We ran optB88-vdW on HfTiO4 (I41/a) (remark: doubtful: the cell and its end members may not have kept one structure) and found that its mixing enthalpy with respect to P42/nmc HfO$_{2}$ and P42/nmc TiO$_{2}$ is -58.92 meV atom⁻¹.
When a nitrogen-on-oxygen substitution (4-fold site) in InAl$_{3}$O$_{6}$ (No. 146) (8.33% N) is calculated with mBJ, the net magnetic moment of the simulation cell (spin only) is 1 μ_B and the maximum site-projected spin moment is 0.580 μ_B.
We ran LAK on Rb$_{3}$Cr$_{2}$Cl$_{9}$ (No. 194) and found that its maximum site-projected spin moment is 2.915 μ_B.
When a (110)-oriented NaAgO surface (No. 216) (5.9 Å film) is calculated with RPBE, the surface energy per unit area is 0.36 J m⁻².
We ran DFT-PBE on orthorhombic Ni$_{3}$Sb and found that its formation enthalpy is -0.15 eV/atom. As measured, it has a formation enthalpy of -75.3 kJ/mol, or -0.195 eV/atom (δ).
When a 2D sheet of InGaSSe is calculated with DFT-PBEsol, the calculated largest energy gap near the Fermi level is 1.953 eV and the calculated E$_{LUMO}$ − E$_{HOMO}$ is 1.953 eV.
When a (110)-oriented NiCuAl$_{2}$ surface (No. 123) (6.1 Å film) is calculated with DFT-PBEsol, the surface energy per unit area is 1.51 J m⁻².
We ran optB86b-vdW on a (11$\bar{2}$0)-oriented CoCu surface (No. 187) (8.6 Å film) and found that its mean density of states in a window of roughly ±0.2 eV centred on E$_{F}$ is 1.081 states/eV per atom and its maximum site-projected spin moment is 1.741 μ_B.
When a (11$\bar{2}$0)-oriented CoRu surface (No. 166) (5.2 Å film) is calculated with DFT-PBEsol (remark: doubtful), the magnetic moment is 0.73 Bohr magnetons per atom.
When Ga substituting for Al in Sr3AlAs3 (Cmce) (1 in 4) is calculated with HSE06@PBE, the calculated largest energy gap near the Fermi level is 1.506 eV and the calculated E$_{LUMO}$ − E$_{HOMO}$ is 1.506 eV.
When a neutral W vacancy (site 3 of 3) in W3MoO12 (P4) (32-atom cell) is calculated with DFT-PBE, the avg. 1NN radial relaxation around the defect (+ outward, − inward) is -0.408 Å and the maximum change in position of a host atom is 1.781 Å.
When a neutral selenium-site vacancy (site 1 of 2) in Cd$_{6}$TeS$_{3}$Se$_{2}$ (No. 8) (36-atom cell, from the pure elements) is calculated with DFT-r2SCAN, the energy of formation is 2.68 eV.
We ran DFT-r2SCAN on Cd$_{3}$Hg$_{2}$SeTe$_{4}$ (No. 119) (remark: doubtful: it includes the strain energy of another functional's geometry) and found that its formation enthalpy is -0.44 eV/atom.
We ran DFT-HSE06 on a 2D sheet of CdZnP$_{2}$S$_{6}$ (No. 5) (1 layer) and found that its ionization potential is 6.83 eV.
When a (11$\bar{2}$0)-oriented InGaN$_{2}$ surface (No. 156) (10.1 Å film) is calculated with HSE06@PBE, the calculated band gap is 1.64 eV. As measured, In0.5Ga0.5N (alloy, wurtzite, P63mc) has a band gap of 1.75 eV (film, 295 K, optical absorption).
When a (110)-oriented Ca$_{4}$ZnO$_{5}$ surface (No. 87) (21.1 Å film) is calculated with DFT-PBE, the avg. NN distance r$_{NN}$ is 2.254 Å, the z$_{max}$ − z$_{min}$ of the slab's atomic positions is 19.83 Å and the minimum distance between any two atoms is 2.049 Å.